| Formula | Symmetry | Functional | V/N [A^3/atom] | lab value |
|---|---|---|---|---|
| hexagonal Pu2O3 | - | r2SCAN | 15 | volume 15.21 Å³/atom (diffraction) |
| half-Heusler BiPdSc | - | r2SCAN | 23 | - |
| UMgK2S4 | P2/m, #10 | r2SCAN+rVV10 | 25 | - |
| Heusler SnNi2Sc | - | r2SCAN | 15 | volume 15.10 Å³/atom (diffraction) |